Simulation summary

crystal & space group & system & method & remark & result & experimental value \\
\hline
In2B2N3As & Cm, no. 8 & - & rev-vdW-DF2 & - & ΔE_f 0.0 eV/atom & - \\
NiBr2 & R-3m, no. 166 & +2.4% (0001) biaxial strain & CHGNet 0.3.0+D3(BJ) (machine-learned potential) & - & energy relative to the unstrained structure 4.274 meV per atom; average in-plane stress (tensile positive) 1.203 GPa & - \\
LiBaBi & P-6m2, no. 187 & - & MS2 & - & atomic volume 33 A^3/atom & - \\
CuAu-ordered In0.5Ga0.5Sb & - & - & LDA & doubtful & elastic tensor component C13 39.78 GPa; elastic tensor component C33 77.01 GPa; elastic tensor component C44 33.71 GPa & - \\
InAlO3 & R3c, no. 161 & lattice fixed to that of InGaO3 & PBE & - & nearest-neighbor distance averaged over all atoms 1.988 Å; mean distance between the aluminum site and the 6 closest atoms 2.029 Å & - \\
Ge2SbGaTe5 & P3m1, no. 156 & -3% (0001) biaxial strain & rev-vdW-DF2 & - & density of states within about 0.2 eV of the Fermi energy 0.360 states/eV per atom; energy relative to the unstrained structure 12.17 meV per atom; average in-plane stress (tensile positive) -2.362 GPa & - \\
FePtNi2 & R-3m, no. 166 & - & EAM (force field) & - & elastic tensor component C44 50.01 GPa; Hill-averaged Poisson ratio 0.355; polycrystalline longitudinal elastic wave velocity v_l 4.251 km s⁻¹; polycrystalline shear wave velocity 2.013 km s⁻¹; Debye temperature from elastic constants 295.0 K & - \\
ordered Sn0.5Si0.5O2 & P2, no. 3 & uniaxial strain ∥ [010]: -4.5%, transverse dimensions constant & PBE & - & conduction-band effective mass 0.44 m_e & - \\
rock-salt SiC & - & - & PET-MAD-S 1.6 (machine-learned potential) & - & energy relative to the P3m1 phase 794.4 meV per atom & - \\
TaReS2Se2 & R3m, no. 160 & - & optB88-vdW & - & atomic volume 20 A^3/atom & - \\
ordered Rb0.5Na1.5MnF6 & P-4m2, no. 115 & - & PBE+U & - & ΔE_f -2.8 eV/atom & - \\
Ti3Mo3C2N4 & P3m1, no. 156 & lattice fixed to that of Hf3Mo3C2N4 & r²SCAN & - & density of states within about 0.4 eV of the Fermi energy 0.468 states/eV per atom & - \\
HfSi2 & Immm, no. 71 & - & PBEsol & without LO-TO splitting & highest optical phonon frequency at Γ 282 cm^-1 & - \\
MnPtPdNi & Pmmm, no. 47 & - & TPSS & - & net magnetic moment μ 1.2 μB/atom & - \\
NbO2 & I4_1/amd, no. 141 & -1% (110) biaxial strain & PET-OMAD-S (machine-learned potential) & - & atomic volume 12 A^3/atom & unstrained NbO2 (I41/a): volume = 11.69 Å³/atom (diffraction) \\
MnCoAgSn & F-43m & - & LDA & - & maximum local spin moment 3.263 Bohr magnetons & - \\